Computed values

Formula  Symmetry  System  Method  Remark  net magnetic moment μ [μ_B/atom]  experiment
C1 Cd1 Pr3  Pm$\bar{3}$m, no. 221  -  PBE  -  1.43  -
Fe2 O5 Sr1 Y1  I4/mmm, no. 139  -  PBE+U  -  0.00  -
Fe1 Mn3 O16 P4  Pm, no. 6  -  r²SCAN  -  0.04  -
Mo3Fe3Ge2  Pmmm  -4.5% uniaxial strain along [100]  PBE  -  0.69  -
Nb1 O4 Ti1  I$\bar{4}$m2, no. 119  uniaxial [110] strain of -0.8%  r²SCAN  -  0.13  -
Cu2 N1 Ni2  P4/mmm, no. 123  -  HSE06  -  0.19  -
Fe3 Sn2 V3  P$\bar{6}$m2, no. 187  uniaxial [0001] strain of +1.5%  PBE  -  0.72  -
Co4 Fe3 Ni5  P2/m, no. 10  applied [001]–[010] shear of +1.5%  PBEsol  -  1.43  -
Co2 Ir1  P3m1, no. 156  uniaxial [1$\bar{1}$00] strain of -1%  PBE  -  0.00  -
NiAs-type CrTe  P63/mmc  -1% biaxial strain in the (0001) plane  r²SCAN  not the ground state  0.00  unstrained CrTe (P63/mmc): saturation moment per atom = 1.2 μB (extrapolated to 0 K)
Fe2 Mn1 Ni1  R$\bar{3}$m, no. 166  -  PBEsol  doubtful  0.61  -
Re1 S4 Zr1  P$\bar{6}$m2, no. 187  -  PBE+D3(BJ)  -  0.03  -
Fe1 Mn1 O6 Sb2  R3, no. 146  -  PBE  not the ground state  0.74  -
Ge1 Ru4 Si1  P$\bar{6}$m2, no. 187  -  PBE  -  0.28  -
C1 Ni8 O1  P4/mmm, no. 123  uniaxial [001] strain of +3%  PBEsol  -  0.25  -
Co4 Fe1  I4/mmm, no. 139  -  LDA  -  1.72  Fe0.2Co0.8 (alloy): saturation moment per atom = 1.95 μB
Nb1 O4 V1  Cmmm, no. 65  P = 4 GPa  r²SCAN  -  0.32  -
Co1 Zn1  P$\bar{6}$m2, no. 187  (0001) biaxial strain, ε = +2.25%  PBEsol  -  0.63  -
B2 C2 Mn1 Ru3  P$\bar{6}$m2, no. 187  -  PBE  doubtful  0.19  -
Cr1 P1 Se4  -  sheet, +1.5% equibiaxial in-plane strain  LDA  -  0.50  -
Co2 Fe2 Ni1  I4mm, no. 107  -  LDA  -  1.69  -
B2 BeCo  -  -  PBE  -  0.19  -
VPtS2Se2  C2/m  +2% uniaxial strain along [001]  r2SCAN+rVV10  -  0.21  -
CdNi2Cl6  -  sheet  PBEsol  -  0.44  -
L10 FePt  P4/mmm  -  PBEsol  -  1.61  net moment = 1.7 μB/atom
Hf3CrC2N2  P4mm  +0.5% biaxial strain in the (001) plane  PBE  -  0.35  -
Mo1 S1 Se3 V1  P3m1, no. 156  -  HSE06  -  0.17  -
Co2AgCu  R3m  +1% biaxial strain in the (0001) plane  PBEsol  -  0.81  -
Fe2Ni5  R-3m  -0.75% biaxial strain in the (11-20) plane  r²SCAN  -  1.29  -
Co8 Nb1 Ta3  P3m1, no. 156  -  LAK  -  1.32  -
Li1 Mn2 Na1 O3  P2$_{1}$2$_{1}$2$_{1}$, no. 19  -  PBE+U  -  0.00  -
PdNi3  Cmmm  -  PW91  -  0.59  Ni0.75Pd0.25 (alloy, Fm-3m): saturation moment per atom = 0.59 μB